DFT results

At the PBE level, Zn₂SrSb₂ (#164) shows an atomic volume of 27.9 Å3/atom. Measurements on it find a volume of 27.06 Å³/atom (diffraction).
At the r2SCAN level, Li4Eu2InSb (R-3m) shows a compression modulus of 33 GPa.
At the r2SCAN+rVV10 level, HgCaCs₂Br₆ (#225) shows a ΔEf of -1.70 eV/atom.
At the r2SCAN level, Cu7SnBi (P4/nmm) shows a ΔEf of 0.09 eV/atom.